Calculated properties

rhombohedral Zn5SeTe4(11-20) slab (R3m), 6.4 Å thick / r²SCAN / E_vac − E_VBM 5.55 eV
hexagonal Ta5NbN6 (P-62m) / vdW-DF2 / D(E) averaged from about 0.4 eV below to about 0.4 eV above E_F 0.115 states/eV per atom
beta1-NiZn (P4/mmm) / PET-OMat-S (machine-learned potential) / volume 12.0 Å^3/atom; vs experimental value: volume 12.19 Å³/atom (diffraction)
rhombohedral Ga3Al2Sb5(11-20) slab (R3m), 6.5 Å thick / GGA-PBE (remark: doubtful: it includes the strain energy of another functional's geometry) / surface formation energy 0.49 J/m^2
Si2CO6 (C2), neutral H interstitial, 36-atom cell / RPBE / total spin moment per cell 1 μ_B / maximum local spin moment 0.282 μ_B
CsAlBr4 (Pnma) / GGA-PBE / unit-cell edge length a 12.63 Å / lattice parameter b 7.694 Å / unit-cell parameter c 10.31 Å / crystallographic density D_x 3.178 g/cc / average nearest-neighbor distance 2.591 Å / shortest interatomic distance 2.316 Å; vs experimental value: a = 12.214, b = 7.53, c = 9.929 Å (293 K, diffraction, on the paper's own axes)
rhombohedral PbCdSSe (R3m), In substituting for Pb, 1 in every 7 substituted / PBE+D3(BJ) (remark: doubtful: it includes the strain energy of another functional's geometry) / substitutional energy 0.43 eV
tetragonal SrPbHf2O6 (I-42m) / GGA-PBEsol / unit-cell edge length a 5.732 Å / unit-cell parameter c 8.291 Å
monoclinic NiFe (C2/m) / GGA-PBE / D(E) averaged from about 0.2 eV below to about 0.2 eV above E_F 0.869 states/eV per atom / avg. Fermi velocity v_F 3.031 10⁵ m/s / spin polarisation in the vicinity of the Fermi level -62.66 % / maximum local spin moment 2.628 μ_B; vs experimental value: Fe0.5Ni0.5 (alloy, Fm-3m): ordered moment 2.6 μB (for Fe, neutron diffraction and magnetometry)
trigonal GaAlNP (P3m1) / GGA-PBEsol / incompressibility 115 GPa
monoclinic GaAl5(100) slab (C2/m), 6.0 Å thick / PBE+rVV10L / D(E) averaged from about 0.2 eV below to about 0.2 eV above E_F 0.416 states/eV per atom
trigonal Ta2Nb2CN3 (P3m1), neutral Ta vacancy (next to 6 N), relative to the pure elements, supercell of 32 atoms / PET-OMat-S (machine-learned potential) / formation energy 3.66 eV
monoclinic Ge2STe (Cm), neutral Ge vacancy (site 1 of 2), relative to the pure elements, supercell of 36 atoms / PET-MAD-S 1.6 (machine-learned potential) (remark: doubtful: it relaxed to a cell whose proportions differ from the given one's by over 8%) / formation energy -0.20 eV
monoclinic Ca2Ti2MnO8 (C2/m), neutral interstitial F atom, periodic cell with 26 atoms / GGA-PBEsol / total spin moment per cell 5 μ_B / maximum local spin moment 2.105 μ_B
Ti2PBr (P-6m2), under +2% of biaxial strain in the (0001) plane (on the ordered crystal's own axes) / GGA-PBE / unit-cell edge length a 3.415 Å / unit-cell parameter c 6.980 Å
In2AlP3 (Imm2) / GGA-PBEsol / volume 23.5 Å^3/atom
monoclinic TaNbO5(010) slab (P2_1/m), 5.7 Å thick / PET-OMAD-S (machine-learned potential) / surface formation energy 0.72 J/m^2
monoclinic MgZn2Cd3O6 (C2) / GGA-PBE / volume 14.6 Å^3/atom
MoAl5 (R-3c), Nb substituting for Mo, 1 in 8 / r²SCAN / substitutional energy -0.18 eV
α-beryllium diiodide / PBE+D3(BJ) / static dielectric constant 4.9
monoclinic InGa5Al2P6Sb2 (Pm) / GGA-PBEsol / In3AlP3Sb–Ga3AlP3Sb mixing energy (R3m endmembers as reference) 23.85 meV per atom
D022 VPd3 (I4/mmm), (100) surface, 5.7 Å film / PBE+rVV10L / work function 4.68 eV
trigonal GeSi2(11-20) slab (P3m1), H-capped slab of thickness 5.9 Å / GGA-PBE / surface formation energy with respect to the bulk and H2 molecules 0.186 J/m^2
orthorhombic TlI (thallous iodide) (Cmcm), isolated sheet, 4L / GGA-PBE / calculated E_g^dir 2.189 eV; vs experimental value: bulk TlI (Cmcm): band gap 2.79 eV